Computed values

Within PBEsol, AgSiSr (space group I-4m2, tetragonal) is found to have a wavenumber of the lowest-lying optical phonon at the Brillouin zone centre (negative if imaginary) of 80.34 cm⁻¹, a basal-plane ρ_e-ph at 300 K of 114.3 uOhm cm, a c-axis electron-phonon resistivity at 300 K of 83.11 uOhm cm, a λ_ep of 0.742 and an electronic mean free path ℓ at 300 K of 2.621 nm. niobium(V) oxide (space group C2/m, monoclinic) was studied in PBEsol (remark: without LO-TO splitting), where its highest Γ-point phonon frequency equals 950 cm⁻¹. In the lab, Nb2O5 (C2/m) shows a highest zone-centre phonon of 995 cm⁻¹ (N, 298 K). Within r2SCAN, BiI6InRb2 (space group R-3, rhombohedral) (remark: without LO-TO splitting) is found to have a highest Γ-point phonon frequency of 110 cm⁻¹. Within SevenNet-0 (machine-learned potential), AgInSe4Zn2 (space group I-42m, tetragonal) is found to have a formation energy per atom of -0.56 eV/atom. zirconium disulfide (space group Pbca, orthorhombic) was studied in GFN1-xTB (tight binding) (remark: without LO-TO splitting), where its highest Γ-point phonon frequency equals 360 cm⁻¹. In the lab, ZrS2 (P-3m1) shows a highest zone-centre phonon of 335 cm⁻¹ (Raman at room temperature). AlNTi2 MAX phase (+1% (0001) biaxial strain, out-of-plane dimension fixed) was studied in HSE06, where its wavenumber of the lowest-lying optical phonon at the Brillouin zone centre (negative if imaginary) equals 108.5 cm⁻¹. CoCrMnSi (space group F-43m, cubic) was studied in SevenNet-0 (machine-learned potential), where its polycrystalline longitudinal elastic wave velocity v_l equals 5.678 km s⁻¹, its transverse acoustic velocity v_T in polycrystalline form equals 2.343 km s⁻¹ and its Debye characteristic temperature from elastic data equals 352.0 K. Within BEEF-vdW, ordered Ni4Sn0.5Ge0.5 (space group C2/m, monoclinic) (remark: doubtful) is found to have an electronic density of states near the Fermi level (within about 0.2 eV) of 1.126 states/eV per atom. ordered Mg0.5Hg0.5S (space group R-3m, rhombohedral) (under biaxial strain of +1% in the (0001) plane) was studied in HSE06+BSE, where its real part of the complex refractive index at 589 nm with excitonic effects equals 2.686. BaCuSn3 (space group I4mm, tetragonal) was studied in r2SCAN (remark: doubtful), where its electronic density of states near the Fermi level (within about 0.4 eV) equals 0.229 states/eV per atom. CoNi4Pd (space group Cmmm, orthorhombic) (under biaxial strain of +2.25% in the (001) plane) was studied in WC, where its net spin moment equals 0.79 μ_B/atom. Ti2PtPdGa2 (space group P-6m2) was studied in r2SCAN, where its volume per atom equals 15.2 A^3/atom. Within r2SCAN+D4, Al3BN4 (space group P-43m, cubic) (at 6 GPa) is found to have a volume per atom of 8.9 A^3/atom. Within PET-OMAD-S (machine-learned potential), Ba2O6SbY (space group Fm-3m, cubic) (in the Ba2ScSbO6 lattice) (remark: without LO-TO splitting) is found to have a highest Γ-point phonon frequency of 825 cm⁻¹. Within PBEsol+DMFT, BaFeP2Rh (space group I-4m2, tetragonal) is found to have a largest lasting magnetic moment of any d shell in the paramagnetic regime of 0.198 μ_B, a maximum instantaneous local moment of a d shell of 1.753 μ_B and a quasiparticle mass enhancement factor m*/m_b of 1.213. Within r2SCAN, PtCo3Si4 (space group R3) is found to have a density ρ of 8.753 g cm⁻³, an average distance from each atom to its closest neighbor of 2.340 Å, a lattice parameter a of 6.351 Å, a c-axis lattice parameter of 7.890 Å and an average distance from the Pt site to its 13 nearest neighbors of 2.614 Å.